crystal & symmetry & method & mean atomic volume [Å³ per atom] & measured \\
\hline
NaNbSi$_2$O$_7$·3H$_2$O & P1 & r2SCAN & 9.7 & - \\
antimony telluroiodide (SbTeI) & Pnma & HSE06+D3 & 32.7 & SbTeI (C2/m): volume 34.63 Å³/atom (diffraction) \\
AlBaLi$_4$ & Cmcm & r2SCAN & 28.2 & - \\
PdCaSb & Pnma & r2SCAN+rVV10 & 22.3 & - \\
FeTlSe$_2$ & I$\bar{4}$m2 & r2SCAN & 25.7 & FeTlSe2 (C2/m): volume 25.75 Å³/atom (diffraction) \\
SnAsBr & P$\bar{3}$m1 & r2SCAN+rVV10 & 31.7 & - \\
TiRb$_2$As$_2$ & Ibam & r2SCAN+rVV10 & 33.4 & - \\
MoTa$_2$H$_2$ & Imm2 & r2SCAN & 11.3 & - \\
α-tantalum hemicarbide & P$\bar{3}$m1 & r2SCAN+rVV10 & 13.7 & volume 13.77 Å³/atom (293 K, diffraction) \\
orthorhombic distrontium silicide & Pnma & r2SCAN+rVV10 & 32.9 & volume 33.35 Å³/atom (diffraction) \\
ZnKBN$_2$ & P4/mmm & HSE06 & 21.9 & - \\
In$_5$IrTh & P4/mmm & r2SCAN & 23.9 & - \\
Cu$_2$YLiP$_2$ & P$\bar{3}$m1 & r2SCAN & 14.9 & - \\
niobium dioxide chloride (NbO$_2$Cl) & P2$_1$/m & r2SCAN+rVV10 & 18.2 & - \\
Pt$_4$SrGe$_4$ & I4/m & r2SCAN & 19.7 & - \\
ThPbO$_3$ & P4/mmm & r2SCAN & 16.3 & - \\
Rh$_2$Sb & Fm$\bar{3}$m & r2SCAN & 17.9 & Rh2Sb (Pnma): volume 15.89 Å³/atom (diffraction) \\
CsCl-type thallium(I) bromide & Pm$\bar{3}$m & r2SCAN+rVV10 & 30.7 & volume 31.52 Å³/atom (diffraction) \\
BaSi2 & I41/amd & r2SCAN+rVV10 & 25.5 & BaSi2 (P-3m1): volume 25.20 Å³/atom (diffraction) \\
CdSrCs$_2$Br$_6$ & P$\bar{3}$m1 & r2SCAN+rVV10 & 37.0 & - \\
TiSrCl$_6$ & P1 & r2SCAN & 27.5 & - \\
BaSn4O2(BO3)2 & P-1 & r2SCAN & 19.2 & - \\
AuNa$_2$ & Cmcm & r2SCAN & 29.0 & AuNa2 (I4/mcm): volume 25.31 Å³/atom (diffraction) \\
Li5Zn2P3 & P3m1 & r2SCAN & 14.5 & - \\